Computed values

## xenon difluoride [I4/mmm, #139]
r2SCAN+rVV10 results
theoretical band gap: 3.06 eV

## Cu2VTe2 [R-3m]
r2SCAN with the gap of HSE06, with independent particles results
film's extinction coefficient k at 193 nm: 1.89
film's refractive index n at 193 nm: 2.74

## VTc6C [R-3]
r²SCAN results
shear modulus: 95 GPa
Young's modulus: 257 GPa

## VO2(M1) [P21/c], temperature: 300
r2SCAN+U results
remark: without scattering by spins
lattice thermal conductivity in its best direction at 300 K by the Boltzmann equation in r2SCAN+U: 6.26 W/(m K)
mean lattice thermal conductivity with one isotope of each element at 300 K by the Boltzmann equation in r2SCAN+U: 5.67 W/(m K)
lattice thermal conductivity along a at 300 K by the Boltzmann equation in r2SCAN+U: 6.22 W/(m K)
lattice thermal conductivity along b at 300 K by the Boltzmann equation in r2SCAN+U: 5.24 W/(m K)
lattice thermal conductivity along c at 300 K by the Boltzmann equation in r2SCAN+U: 5.58 W/(m K)
expt.: thermal conductivity 3.5 W/(m K) (polycrystal, 99% dense, 295 K, laser flash)